DFT results

AM05 run on ScRhZn₃Cd (R3m, No. 160) finished: volume = 15.4 Å³/atom
LDA run on Ta₂CrFe (Fm-3m, No. 225), +2% biaxial strain in the (001) plane finished: volume = 14.1 Å³/atom
PBEsol run on BaPdCuGa (R3m, No. 160), +3% biaxial strain in the (0001) plane finished: volume = 23.6 Å³/atom
HSE06 run on RbCeS₂ (R-3m, No. 166), -1.2% uniaxial strain along [1-100] finished: volume = 29.9 Å³/atom; vs experiment: unstrained RbCeS2 (R-3m): volume 29.77 Å³/atom (293 K, diffraction)
MACE-MPA-0 (machine-learned potential) run on W₂TiCuAl₈ (P312, No. 149) finished: volume = 15.1 Å³/atom
optB86b-vdW run on ScZnIn₂ (P4/mmm, No. 123) finished: volume = 20.2 Å³/atom
rigid-ion Morse (force field) run on NaCl-type BaO, at 1 GPa finished: volume = 20.5 Å³/atom
rMS-RPBEl run on Ga₃PSb₂ (I-4m2, No. 119) finished: volume = 26.2 Å³/atom
GFN1-xTB (tight binding) run on wurtzite SiGe (P63mc), at 6 GPa finished: volume = 21.7 Å³/atom
LDA run on beta-GaS, -0.75% uniaxial strain along [0001] finished: volume = 20.5 Å³/atom; vs experiment: unstrained GaS (P63/mmc): volume 21.57 Å³/atom (diffraction)
r2SCAN+rVV10 run on Ta₂Sn₂S₇Se (P3m1, No. 156) finished: volume = 21.6 Å³/atom
r2SCAN+rVV10+SOC run on Sn₂PtSSe₅ (P3m1, No. 156), at 6 GPa finished: volume = 21.2 Å³/atom
optPBE-vdW run on Sc₂S₃ (P-3m1, No. 164) finished: volume = 22.1 Å³/atom
PBEsol run on ZnO (P4₂/mnm, No. 136) finished: volume = 12.3 Å³/atom; vs experiment: ZnO (P63mc): volume 11.90 Å³/atom (293 K, diffraction)
PET-OMat-S (machine-learned potential) run on β-ThCl₄ finished: volume = 28.5 Å³/atom; vs experiment: volume 26.98 Å³/atom (diffraction)
HSE06 run on Au₂AgZn (P4/mmm, No. 123) finished: volume = 16.7 Å³/atom
PBEsol run on Pb₄Hg₂SnTe₇ (R3m, No. 160) finished: volume = 31.2 Å³/atom
PBEsol run on AuBiW₂O₈ (I-4, No. 82) finished: volume = 13.3 Å³/atom
LAK run on ZrAuGe₂ (P4/mmm, No. 123) finished: volume = 18.6 Å³/atom
CHGNet 0.3.0 (machine-learned potential) run on MoB₃ (R-3m, No. 166), +1.6% biaxial strain in the (0001) plane finished: volume = 9.4 Å³/atom
r2SCAN+rVV10 run on ZrTiTe₄Br₄ (C2, No. 5) finished: volume = 30.0 Å³/atom
PBEsol run on MnNi₃Ga₂ (P-3m1, No. 164), -0.75% biaxial strain in the (0001) plane finished: volume = 11.6 Å³/atom
r2SCAN+D3(BJ) run on In4SOTe4 (Imm2) finished: volume = 39.5 Å³/atom
MS-B86bl run on BaSrPd₂Zn₂ (P-3m1, No. 164) finished: volume = 25.8 Å³/atom